| Crystal | Space group | System | Functional | Result | experiment |
|---|---|---|---|---|---|
| Ca2MnIn8 | P4/mmm, No. 123 | - | GGA-PBE | lattice constant a 4.754 Å; lattice constant c 12.36 Å | - |
| LaYSc2O6 | I-42m, No. 121 | - | GGA-PBEsol | lattice constant a 5.596 Å; lattice constant c 8.017 Å; density 5.472 g/cm³; mean distance to the nearest neighbour 2.117 Å | - |
| Cu3In | P-3m1, No. 164 | at 4 GPa | DFT-LDA | lattice constant a 2.766 Å; lattice constant c 8.113 Å; density 9.438 g/cm³; mean distance to the nearest neighbour 2.511 Å; shortest distance from Cu to its first shell of neighbours 2.439 Å; longest distance from Cu to its first shell of neighbours 2.766 Å | - |
| RbScCuN2 | P-4m2 | - | GGA-PBE | lattice constant a 3.867 Å; lattice constant c 6.414 Å; density 3.843 g/cm³; mean distance to the nearest neighbour 2.296 Å; shortest distance from Sc to its first shell of neighbours 2.105 Å; longest distance from Sc to its first shell of neighbours 2.105 Å | - |
| GeSb2S2Te2 | R3m | - | rVV10 | lattice constant a 4.146 Å; lattice constant c 39.19 Å; density 5.428 g/cm³; mean distance to the nearest neighbour 2.849 Å | - |
| lanthanum gallate | Imma, No. 74 | -0.75% (010) biaxial strain | GGA-PBEsol | lattice constant a 5.425 Å; lattice constant b 7.790 Å; lattice constant c 5.489 Å; density 7.347 g/cm³; mean distance to the nearest neighbour 2.046 Å; shortest distance from La to its first shell of neighbours 2.367 Å | unstrained LaGaO3 (perovskite, Pnma): density = 7.208 g/cm³ (from unit-cell volume) |
| Ir3Te5Se | Cm, No. 8 | -1.6% (010) biaxial strain | GGA-PBE | lattice constant a 19.59 Å; lattice constant b 4.063 Å; lattice constant c 5.275 Å; density 10.23 g/cm³; mean distance to the nearest neighbour 2.603 Å; shortest distance from Ir to its first shell of neighbours 2.545 Å | - |
| NaZnP | P4/nmm | - | GGA-PBEsol | lattice constant a 4.005 Å; lattice constant c 6.859 Å; density 3.603 g/cm³; mean distance to the nearest neighbour 2.638 Å | a = 4.066 Å |
| W3MoS4Se4 | Pm | - | PBE+D3(BJ) | lattice constant a 5.567 Å; lattice constant b 3.216 Å; lattice constant c 12.47 Å; density 8.117 g/cm³; mean distance to the nearest neighbour 2.447 Å; β of the conventional cell 90.01 ° | - |
| monoclinic zirconia | P21/c, No. 14 | +1% axial strain in the [010] direction | GGA-PBEsol | lattice constant a 5.106 Å; lattice constant b 5.267 Å; lattice constant c 5.268 Å; density 5.854 g/cm³; mean distance to the nearest neighbour 2.089 Å; shortest distance from O to its first shell of neighbours 2.058 Å | ZrO2 (P21/c): a = 5.148, b = 5.203, c = 5.316 Å (on the paper's own axes); unstrained ZrO2 (monoclinic, P21/c): density = 5.7 g/cm³ (given as specific gravity) |
| Cd4HfSnO8 | P2/m, No. 10 | at 2.5 GPa | r²SCAN | lattice constant a 5.554 Å; lattice constant b 3.196 Å; lattice constant c 9.999 Å; density 8.187 g/cm³; mean distance to the nearest neighbour 2.126 Å; shortest distance from Cd to its first shell of neighbours 2.244 Å | - |
| ordered SrHf0.5Ti0.5O3 | Pmm2, No. 25 | -1% axial strain in the [010] direction | GGA-PBEsol | lattice constant a 4.019 Å; lattice constant b 7.853 Å; lattice constant c 4.073 Å; density 6.428 g/cm³; mean distance to the nearest neighbour 2.083 Å; shortest distance from O to its first shell of neighbours 1.833 Å | - |